In the lab, ScB2 (P6/mmm) shows a bulk modulus of 196 GPa (powder, high-pressure X-ray diffraction). With DFT (PBEsol), we obtain for AlB2-type ScB2 (No. 191) a bulk modulus of 200 GPa.
Calculations on LaMg2Ge2 (No. 164) with MACE-MPA-0 (machine-learned potential) yield a bulk modulus of 45 GPa.
Calculations on Ga3AlAs4 (No. 160) with PET-OMAD-S (machine-learned potential) yield a bulk modulus of 65 GPa.
With PET-OMAD-S (machine-learned potential), we obtain for Na4HI3 (No. 221) a bulk modulus of 17 GPa.